First-principles data

Crystal & Theory & Volume [Å³ per atom] & expt. \\
\hline
orthorhombic perovskite magnesium metagermanate & rigid-ion Morse (force field) & 9.4 & MgGeO3 (C2/c): volume 10.88 Å³/atom (293 K, diffraction) \\